| crystal | space group | case | lab value | theory | volume [Å³/atom] |
|---|---|---|---|---|---|
| CoPd7Be8 | Pm-3m | - | - | r2SCAN | 10.8 |
| Br₂Hg₂Se₂Zn | No. 5 | - | - | r2SCAN | 30.8 |
| TcTe2O6 | I4cm | - | - | r2SCAN | 14.9 |
| Ga₂MnSi₃ | No. 63 | - | - | r2SCAN | 14.4 |
| B₁₆CoFe₇ | No. 6 | - | - | r2SCAN | 7.1 |
| CaO₂₁Sr₆Ta₄V₂ | No. 5 | - | - | r2SCAN | 12.7 |
| pseudowollastonite-type BaGeO3 | C2/c | - | - | HSE06 | 18.3 |
| Au₄Si | No. 121 | no spin | - | r2SCAN | 18.0 |
| O₄PdSc₂ | No. 14 | - | - | r2SCAN | 11.6 |
| Al₂CaF₈ | No. 11 | - | - | r2SCAN | 11.2 |
| OSSn | No. 2 | - | - | r2SCAN+rVV10 | 17.9 |
| BFe₂Pd₆ | No. 225 | - | - | r2SCAN | 14.0 |
| PdRh₂Si₃ | No. 14 | - | - | r2SCAN | 14.1 |
| La₃N₈Ti₄ | No. 139 | - | - | r2SCAN | 13.5 |
| GeS₆Ti₂Zn | No. 141 | - | - | r2SCAN | 19.9 |
| Cs₅GeH₃N₂O₃ | No. 7 | - | - | r2SCAN | 23.3 |
| CuInMgSe₄Zn | No. 82 | - | - | r2SCAN+rVV10 | 24.2 |
| GaRuSb₃Y | No. 129 | no spin | - | r2SCAN+rVV10 | 23.3 |
| La₂Ni₅Sc₃ | No. 59 | - | - | r2SCAN | 18.9 |
| O₅Sr₃Ti | No. 123 | no spin | - | r2SCAN | 14.6 |
| GaSb₃SnZn | No. 160 | - | - | r2SCAN+rVV10 | 28.4 |
| BaMnTaO5 | P-1 | - | - | r2SCAN+U | 12.6 |
| CsCl-type CsI | - | - | volume 47.62 Å³/atom (diffraction) | r2SCANh | 49.2 |
| Ba₂FP | No. 15 | - | - | r2SCAN | 30.5 |